First-principles data

Calculations on ZnMgO2 (P3m1) ((0001) in-plane biaxial strain of +2%) with LDA yield an average volume per atom of 12 A^3/atom.
With SevenNet-l3i5 (machine-learned potential), we obtain for K2NaCl3 (P-3m1) (P3m1 order with 17% unlike pairs) an average volume per atom of 29 A^3/atom.
Calculations on Ti2Zr3O10 (I4/mmm) (under 1.5 GPa) with PET-OMat-S (machine-learned potential) yield an average volume per atom of 10 A^3/atom.
With PBEsol, we obtain for ZnMgNa2As2 (P-4m2) ((001) in-plane biaxial strain of +1%) an average volume per atom of 21 A^3/atom.
Calculations on zinc-blende cadmium telluride (uniaxial [111] strain of +1%) with WC yield an average volume per atom of 35 A^3/atom. When unstrained CdTe (F-43m) is measured, the volume is 34.01 Å³/atom (diffraction).
Calculations on Ti4HfS3Se7 (P3m1) ((0001) in-plane biaxial strain of +2.4%) with r2SCAN+D3(BJ) yield an average volume per atom of 22 A^3/atom.
Calculations on olivine LMP (uniaxial [001] strain of +3%) with PBEsol (remark: not the ground state) yield an average volume per atom of 11 A^3/atom. In experiments on unstrained LiMnPO4 (Pnma), the volume is 10.81 Å³/atom (diffraction).
With PBEsol, we obtain for InTi2N (P63/mmc) (under 12 GPa) an average volume per atom of 13 A^3/atom.
With PET-OMat-S (machine-learned potential), we obtain for WO3 (Pm-3m) (-0.8% biaxial strain in the (110) plane) an average volume per atom of 14 A^3/atom. Experimentally, unstrained WO3 (P21/c) has a volume of 13.22 Å³/atom (diffraction).
Calculations on Au7Mo (Im-3m) with MACE-MPA-0 (machine-learned potential) yield an average volume per atom of 18 A^3/atom.
With PBE, we obtain for ZrHfSr2O6 (Amm2) (under 12 GPa) an average volume per atom of 13 A^3/atom.
With LDA, we obtain for Ti3HfO8 (C222) (uniaxial [100] strain of +2.25%) an average volume per atom of 12 A^3/atom.
Calculations on type-VIII clathrate silicon (under 1.5 GPa) with PBE yield an average volume per atom of 22 A^3/atom. As measured, Si (Fd-3m) at ambient pressure has a volume of 20.02 Å³/atom (diffraction).
With GFN1-xTB (tight binding), we obtain for Mo3TiS7Se (P3m1) (remark: doubtful: it relaxed to a cell whose proportions differ from the given one's by over 8%) an average volume per atom of 18 A^3/atom.
With Stillinger-Weber (force field), we obtain for Cd2Zn2S3Se (P3m1) (+1% biaxial strain in the (0001) plane) an average volume per atom of 23 A^3/atom.
With PBE, we obtain for In2Cd3Pt3 (Pmm2) an average volume per atom of 19 A^3/atom.
With PET-OMat-S (machine-learned potential), we obtain for beta-quartz silicon dioxide (uniaxial [1-100] strain of +1.5%) an average volume per atom of 14 A^3/atom. Measurements on unstrained SiO2 (P6222) find a volume of 13.23 Å³/atom (diffraction).
Calculations on α-NaFeO2-type potassium bismuth sulfide with LDA yield an average volume per atom of 26 A^3/atom. When KBiS2 (R-3m) is measured, the volume is 27.18 Å³/atom (293 K, diffraction).
Calculations on Pb2SeTe (P4/mmm) (uniaxial [110] strain of +0.75%) with PBE yield an average volume per atom of 33 A^3/atom.
Calculations on tetragonal molybdenum dioxide with PBE yield an average volume per atom of 12 A^3/atom. Measurements on MoO2 (P42/mnm) find a volume of 11.02 Å³/atom (diffraction).
Calculations on CdMgSe2 (R3m) ((10-10) in-plane biaxial strain of +0.5%) with r2SCAN yield an average volume per atom of 28 A^3/atom.
With PET-OMAD-S (machine-learned potential), we obtain for Y2InGaO6 (R3) an average volume per atom of 13 A^3/atom.
With PBEsol, we obtain for In2PAs (P-4m2) an average volume per atom of 27 A^3/atom.
Calculations on MnGd3B7 (Cmcm) with PBE+U yield an average volume per atom of 12 A^3/atom.